Computed values

* Hf2TaW2N5 in P3m1: DFT-LDA mean atomic volume 10.6 A^3/atom
* thallium indium telluride in I-4m2: vdW-DF3-opt1 mean atomic volume 34.2 A^3/atom [lab value: TlInTe2 (I4/mcm): volume = 32.28 Å³/atom (diffraction)]
* orthorhombic Sb2Se3 in Pnma, -1% biaxial strain in the (100) plane: PET-OMat-S+D3(BJ) (machine-learned potential) mean atomic volume 26.1 A^3/atom [lab value: unstrained Sb2Se3 (Pnma): volume = 27.09 Å³/atom (diffraction)]
* LaCuS2 in P-421m: MS1 mean atomic volume 23.3 A^3/atom [lab value: LaCuS2 (P21/c): volume = 20.86 Å³/atom (diffraction)]